Computed values

With PBEsol, we obtain for ordered TiSi0.5Ge0.5 [Pmmm] (-1% uniaxial strain along [001]) an average volume per atom of 14.8 Å³/atom.
Calculations on GaB5P6 [Cm] with PET-OMAD-S (machine-learned potential) yield an average volume per atom of 12.8 Å³/atom.
Calculations on cadmium metastannate (CdSnO3) [Cm] with MACE-MPA-0 (machine-learned potential) yield an average volume per atom of 13.0 Å³/atom.
With r2SCAN, we obtain for In4PAs3 [R3m] (-2.4% uniaxial strain along [11-20]) an average volume per atom of 27.5 Å³/atom.
With r²SCAN+rVV10, we obtain for SnCdSe2 [P-6m2] an average volume per atom of 33.9 Å³/atom.
Calculations on HgZnCd4Se2Te4 [P3m1] with PBEsol yield an average volume per atom of 31.0 Å³/atom.
Calculations on Rh2PtRu3 [P3m1] with PET-OMat-S (machine-learned potential) yield an average volume per atom of 14.2 Å³/atom.
Calculations on ordered In0.75Al0.25N [P3m1] with SevenNet-0 (machine-learned potential) yield an average volume per atom of 14.7 Å³/atom.
With PBE+D3(BJ), we obtain for Sn [Pm-3m] an average volume per atom of 29.0 Å³/atom. In the lab, Sn (I41/amd) shows a volume of 27.05 Å³/atom (diffraction).
Calculations on HfAl2SrO6 [P4/mmm] (at 15 GPa) with PBEsol yield an average volume per atom of 9.3 Å³/atom.
Calculations on ScLuSi2O7 [C2/c] with SevenNet-l3i5 (machine-learned potential) yield an average volume per atom of 12.3 Å³/atom.
Calculations on NiPdGeSi [Pm] (+3% biaxial strain in the (001) plane) with PBEsol yield an average volume per atom of 14.3 Å³/atom.
With PET-OMat-S (machine-learned potential), we obtain for Cu2NiCo [P4mm] (-1.2% biaxial strain in the (001) plane) an average volume per atom of 11.2 Å³/atom.
Calculations on SnGe6Pb [Pm] (+2% biaxial strain in the (100) plane) with GFN1-xTB (tight binding) yield an average volume per atom of 27.8 Å³/atom.
With PET-OMat-S (machine-learned potential), we obtain for Mo2WSi6 [C222] (+1% biaxial strain in the (010) plane) an average volume per atom of 13.8 Å³/atom.
With rigid-ion Morse (force field), we obtain for BaSrTi2O6 [Pm] (at 1.5 GPa) (remark: doubtful) an average volume per atom of 12.3 Å³/atom.
With PBEsol, we obtain for Nb3CN2 [C2/m] (-1.5% biaxial strain in the (001) plane) an average volume per atom of 10.5 Å³/atom.
With SCAN, we obtain for ScKSiO4 [P6_3] an average volume per atom of 16.6 Å³/atom.
Calculations on YPt2Si2 [I4/mmm] with PBE yield an average volume per atom of 17.4 Å³/atom.
With PBE+D3(BJ), we obtain for Al2AsPO8 [P222] an average volume per atom of 14.6 Å³/atom.
With PBE, we obtain for FeWSn2 [P21] (+2.4% biaxial strain in the (010) plane) an average volume per atom of 18.7 Å³/atom.
With r2SCAN, we obtain for cubic perovskite potassium zinc fluoride (-0.8% uniaxial strain along [001]) an average volume per atom of 13.2 Å³/atom. Measurements on unstrained KZnF3 (Pm-3m) find a volume of 13.29 Å³/atom (diffraction).
Calculations on SnPtLa2O6 [R-3] with MACE-MPA-0 (machine-learned potential) yield an average volume per atom of 14.2 Å³/atom.
Calculations on VTa3Ti4C8 [C2/m] (+1.2% uniaxial strain along [001]) with r2SCAN yield an average volume per atom of 10.5 Å³/atom.
With PBE, we obtain for ZrSi2-type titanium digermanide an average volume per atom of 16.4 Å³/atom. Experimentally, TiGe2 (Fddd) has a volume of 15.97 Å³/atom (diffraction).
Calculations on ZnSiN2 [P3m1] (+2.25% biaxial strain in the (0001) plane) with MACE-MPA-0 (machine-learned potential) yield an average volume per atom of 11.3 Å³/atom.
Calculations on rock-salt PbSe [Fm-3m] (-2% biaxial strain in the (001) plane) with revTPSS yield an average volume per atom of 27.9 Å³/atom. Experiment gives unstrained PbSe (Fm-3m) a volume of 28.67 Å³/atom (298 K, diffraction).
With PET-OMAD-S (machine-learned potential), we obtain for TiNaKO3 [C2/c] (+1.5% uniaxial strain along [010]) an average volume per atom of 14.3 Å³/atom.
With MACE-MPA-0 (machine-learned potential), we obtain for Pt3Ti3GeSi2 [P-62m] an average volume per atom of 15.4 Å³/atom.
With PBE, we obtain for W4GaS8 [F-43m] (+0.75% biaxial strain in the (001) plane) an average volume per atom of 18.3 Å³/atom.
With LDA, we obtain for ordered ScIn0.5Ga0.5O3 [P-3m1] (+1% biaxial strain in the (0001) plane) an average volume per atom of 11.9 Å³/atom.
Calculations on NiAgAsCl [R3m] (+0.8% biaxial strain in the (0001) plane) with PBEsol yield an average volume per atom of 17.8 Å³/atom.